Simulation summary

| Crystal | Symmetry | Theory | Result | expt. |
|---|---|---|---|---|
| TlCu6Ni30Ta6Te6 | Cmmm, orthorhombic | r²SCAN+rVV10 | D_calc 9.58 g/cc; cohesive energy per atom 5.10 eV per atom; density of states at the Fermi level 0.273 per eV per atom | - |
| Y3La5O12 | Pm, monoclinic | HSE06 | computed band gap Eg 4.96 eV | - |
| orthorhombic Nb2BaO6 | C222_1, orthorhombic | r²SCAN | atomic volume 13.8 Å^3/atom | volume = 13.76 Å³/atom (diffraction) |
| CaMnGeO5 | C2/c | r²SCAN+U | maximum on-site magnetic moment 2.50 Bohr magnetons; magnetisation μ0M 0.00 T; energy gain of the FM state over the most stable alternative spin configuration -18 meV per magnetic atom | - |
| ZrHfSe2S2 | P3m1, trigonal | r²SCAN+rVV10 | shear modulus of elasticity 25 GPa; Young's modulus (Y) 61 GPa | - |
| Heusler SnPd2Ho | - | r²SCAN | compression modulus 123 GPa | - |
| Cs6As2Se7 | P2_1, monoclinic | HSE06+D3 | formation energy per atom -1.02 eV per atom | - |
| ZnCu4 | I4/mmm, tetragonal | optB86b-vdW | formation energy per atom -0.03 eV per atom | - |